Within MACE-MPA-0+D3(BJ) (machine-learned potential), monoclinic CPb$_{2}$O$_{6}$ (C2, monoclinic) is found to have a Voigt–Reuss–Hill shear modulus of 25.84 GPa, a Hill Young's modulus E$_{H}$ of 69.61 GPa, a Poisson's ratio (Hill) of 0.347, an isotropic aggregate V$_{P}$ of 3.733 km s⁻¹, a transverse wave speed c$_{T}$ in a polycrystalline solid of 1.807 km s⁻¹ and a Debye temperature (elastic) of 262.8 K. Within PET-OMat-S (machine-learned potential), InGa4AlN6 (Cm) is found to have a Voigt–Reuss–Hill shear modulus of 97.24 GPa, a Hill Young's modulus E$_{H}$ of 242.5 GPa, a Poisson's ratio (Hill) of 0.247, an empirically estimated Vickers hardness of 14.68 GPa, an isotropic aggregate V$_{P}$ of 7.116 km s⁻¹ and a transverse wave speed c$_{T}$ in a polycrystalline solid of 4.126 km s⁻¹. Within PET-OMAD-S (machine-learned potential), trigonal Ga$_{2}$In$_{3}$AsN$_{6}$ (P3m1, trigonal) is found to have a Voigt–Reuss–Hill shear modulus of 45.64 GPa, a Hill Young's modulus E$_{H}$ of 123.2 GPa, a single-crystal elastic constant C11 of 200.2 GPa, a single-crystal elastic constant C12 of 131.3 GPa, a single-crystal elastic constant C13 of 84.72 GPa and a single-crystal elastic constant C33 of 225.6 GPa. Within MACE-MPA-0 (machine-learned potential), PtNi3In4 (R3) is found to have a Voigt–Reuss–Hill shear modulus of 26.56 GPa, a Hill Young's modulus E$_{H}$ of 73.47 GPa, a single-crystal elastic constant C11 of 142.2 GPa, a single-crystal elastic constant C12 of 84.96 GPa, a single-crystal elastic constant C13 of 92.62 GPa and a single-crystal elastic constant C33 of 120.2 GPa. Within SevenNet-0 (machine-learned potential), tetragonal CuCaSe$_{2}$ (P4/mmm, tetragonal) is found to have a Voigt–Reuss–Hill shear modulus of 9.76 GPa, a Hill Young's modulus E$_{H}$ of 27.47 GPa, a single-crystal elastic constant C11 of 106.8 GPa, a single-crystal elastic constant C12 of 62.55 GPa, a single-crystal elastic constant C13 of 23.04 GPa and a single-crystal elastic constant C33 of 56.66 GPa. Within PBE+D3(BJ), trigonal Se (P3$_{1}$21, trigonal) is found to have a Voigt–Reuss–Hill shear modulus of 19.05 GPa, a Hill Young's modulus E$_{H}$ of 46.48 GPa, a single-crystal elastic constant C11 of 35.88 GPa, a single-crystal elastic constant C12 of 9.38 GPa and a single-crystal elastic constant C13 of 27.08 GPa. Measurements on it find a shear modulus of 9 GPa, a Young's modulus of 24 GPa, a C11 of 18.6 GPa (trigonal, single crystal, 298 K), a C12 of 7.3 GPa (trigonal, single crystal, 298 K) and a C13 of 26.2 GPa (hexagonal, single crystal, 300 K). Rh was studied in GFN1-xTB (tight binding), where its Voigt–Reuss–Hill shear modulus equals 87.82 GPa, its Hill Young's modulus E$_{H}$ equals 229.0 GPa, its single-crystal elastic constant C11 equals 300.4 GPa, its single-crystal elastic constant C12 equals 141.2 GPa, its single-crystal elastic constant C44 equals 93.76 GPa and its Poisson's ratio (Hill) equals 0.304. In experiments on it, the shear modulus is 153 GPa, the Young's modulus is 372 GPa (298 K), the C11 is 412.6 GPa (single crystal, 300 K), the C12 is 194 GPa (fcc, 300 K), the C44 is 184.1 GPa (single crystal, 300 K) and the Poisson's ratio is 0.26 (fcc, 293 K). Al2InGaS6 (R3, No. 146) was studied in MACE-MPA-0 (machine-learned potential), where its Voigt–Reuss–Hill shear modulus equals 33.50 GPa, its Hill Young's modulus E$_{H}$ equals 88.98 GPa, its single-crystal elastic constant C11 equals 142.6 GPa, its single-crystal elastic constant C12 equals 72.73 GPa, its single-crystal elastic constant C13 equals 50.57 GPa and its single-crystal elastic constant C33 equals 144.2 GPa.